Q: What does PBEsol+DMFT give for BaAgNiAl₅ in C2, monoclinic?
A: The largest long-lived d-shell local moment in the paramagnetic state is 0.000 μ_B, the maximum instantaneous local moment of a d shell is 0.941 μ_B and the mass enhancement factor is 1.034.

Task: estimate the rVV10 result for C₄H₁₀N₂O₄ in P2₁2₁2₁, orthorhombic (-1.5% biaxial strain in the (001) plane).
Answer: effective mass of electrons 3.44 mₑ

Task: estimate the GGA-PBEsol result for CsTaCl3 in P63/mmc (remark: doubtful: the k-mesh, or the interpolation on it, may be too coarse).
Answer: density of states within about 0.2 eV of the Fermi energy 0.058 states/eV per atom

Q: What does PET-OMAD-S (machine-learned potential) give for PbSi₆CGe₆ in Cm, monoclinic (-1% biaxial strain in the (001) plane)?
A: The energy difference ΔE with respect to the unstrained lattice is 1.938 meV/atom and the average in-plane stress (tensile positive) is -1.541 GPa.

Task: estimate the r2SCAN+rVV10 result for GeSb₄Se₇ in P3̄m1, trigonal (at 2 GPa).
Answer: cell volume per atom 25.1 Å3/atom

As measured, unstrained CuInS2 (I-42d) has a volume of 21.22 Å³/atom (diffraction).
Q: What does rMS-RPBEl give for CuAu-ordered CuInS₂ in P4̄m2, tetragonal (-1.6% biaxial strain in the (001) plane)?
A: The cell volume per atom is 21.4 Å3/atom.

Q: What does r²SCAN give for CoPtGe₈ in C222, orthorhombic?
A: The cell volume per atom is 16.8 Å3/atom.

Q: What does HSE12s+SOC give for CuAgAsO₃ in Pc, monoclinic (remark: doubtful)?
A: The reciprocal of the direction-averaged inverse hole effective mass is 4.759 mₑ.

Q: What does MN15 give for AgNaIn₂Se₄ in I4̄2m, tetragonal?
A: The calculated minimum direct energy gap is 2.428 eV.

Task: estimate the vdW-DF3-opt2 result for half-Heusler HfPtPb.
Answer: c44 61.42 GPa, ν_VRH 0.319, polycrystalline longitudinal elastic wave velocity vl 3.786 km/s, transverse wave speed cT in a polycrystalline solid 1.951 km/s and ΘD (elastic) 231.6 K

Task: estimate the HISS result for TiTaCo₃Cu in R3m, rhombohedral.
Answer: density of states within about 0.2 eV of the Fermi energy 0.550 states/eV per atom

Q: What does GGA-PBEsol give for Cs₆BiSbSe₆ in R3m, rhombohedral?
A: The ΔHf is -0.91 eV per atom.